C6H4P4N2F8 (P-1): theory against experiment

### Volume
| source | value | notes |
|---|---|---|
| measured | 14.15 Å³/atom | 100 K, diffraction |
| r²SCAN+rVV10 | 13.1 Å³/atom | calculated |
| r²SCAN+D4 | 13.51 Å³/atom | calculated |